Simulation summary

formula; space group; system; theory; remark; calculated smallest direct gap [eV]; observed
potassium sodium selenide (K5NaSe3); #189; -; r2SCAN; -; 1.638; -
barium iodide (BaI2); #166; -; PBE0; -; 5.414; -
Ca2Mg2OF6; #59; (001) in-plane biaxial strain of +1%; HSE06@PBE; -; 6.407; -
zinc selenide (ZnSe); #186; using the ZnS cell parameters; PBE0; -; 3.729; unstrained ZnSe (wurtzite, P63mc): band gap 2.8 eV
calcium tin selenide (Ca3SnSe4); #47; -; PBEsol; -; 1.352; -
wurtzite AlN; -; uniaxial strain ε = +0.75% along [11-20]; HSE06@PBE; -; 5.481; unstrained AlN (hexagonal, P63mc): band gap 6.28 eV (0 K)
rutile-type ZnF2; -; -; GW (G0W0 from PBE); -; 6.875; band gap 7.0 eV
pyrite-type SiO2; -; -; PBEsol; -; 4.354; SiO2 (P42/mnm): optical gap 8.75 eV (single crystal, 290 K, optical absorption threshold)
CuInGeS4; I-4; -2.4% biaxial strain in the (001) plane; GLLB-SC; -; 2.372; -
indium gallium aluminum nitride (In2GaAlN4); #82; (001) in-plane biaxial strain of +3%; PBE0@PBE; -; 2.380; -
cadmium zinc selenide (CdZn3Se4); #215; using the CdZn3S4 cell parameters; PBEsol; -; 1.496; CdZn3Se4 (alloy, F-43m): band gap 2.46 eV (film, 15 K, photoluminescence)
Bi3SbTe6; #166; -; optB86b-vdW; -; 0.189; -
gallium aluminum nitride (GaAl3N4); #215; P = 16 GPa; GW (G0W0 from PBE); -; 4.893; Al0.75Ga0.25N (alloy, wurtzite, P63mc): band gap 5.25 eV (film, 300 K, deep-UV photoluminescence)
ZnSnO2; P4mm; -; rev-vdW-DF2; -; 1.922; -
Sn2SeS; -; sheet; PBE; -; 1.098; -
In2AlAsSb2; Imm2; at 3 GPa; GLLB-SC; -; 0.800; -
indium gallium aluminum nitride (In3GaAl2N6); #8; +2.4% equibiaxial strain in (001), other strain components zero; rev-vdW-DF2; -; 0.768; -
In5GaS6; -; sheet, on the lattice of In5GaSe6; HSE06@PBE; -; 1.913; -
NaLi3Ta2Nb2O12; #8; -; PBE0@PBE; -; 6.271; -
Zn2SnO4; Pbam; -; HSE06@PBE; -; 2.736; -
RbNaMg2F6; P4/mmm; -; PBE0@PBE; -; 9.975; -
scandium oxide (Sc2O3); #167; -; LDA; -; 4.210; Sc2O3 (Ia-3): band gap 5.7 eV
Zn2SeTe; P3m1; -; HSE06; -; 1.245; ZnSe0.5Te0.5 (alloy, F-43m): band gap 2.12 eV
sodium lutetium titanium oxide (NaLuTi2O6); #38; -; PBEsol+U; -; 3.166; -
bismuth tantalum fluoride (BiTaF8); #65; P = 1.5 GPa; optB86b-vdW; -; 3.045; -
hafnium sulfide (HfS2); #186; -; HSE06@PBE; -; 2.913; -
cubic KNbO3; -; -2.25% equibiaxial strain in (110), other strain components zero; PBEsol; -; 2.119; -
Y2O2Te; #139; -; HSE06; -; 3.113; -
lead chloride (PbCl2); -; two-dimensional crystal, in-plane strain: +3%, biaxial; PBE; -; 3.655; -
cuprite Cu2O; -; (001) in-plane biaxial strain of -1.2%; r2SCAN; -; 0.745; unstrained Cu2O (Pn-3m): band gap 2.1 eV (298 K)
GeSi5N8; #82; -; HSE06@PBE; -; 5.399; -
Ge5Sn3; #156; uniaxial strain ε = -1.2% along [0001]; PBE0; doubtful: the step to a band edge, which was taken from another method's bands, may not hold here; 0.365; -